DFT results

According to r²SCAN+rVV10, MgZrAs2Se6 (Pc) has a volume of 24 Å³ per atom. At the r2SCAN level, YCrSiO5 (C2/c) shows a volume of 11 Å³ per atom. As measured, Cu2Sb (P4/nmm) has a volume of 16.28 Å³/atom (diffraction). According to r²SCAN+rVV10, Cu2Sb (P4/nmm) (ISPIN = 1) has a volume of 16 Å³ per atom. At the r2SCAN level, La2PtO5 (P4_2/m) shows a volume of 15 Å³ per atom.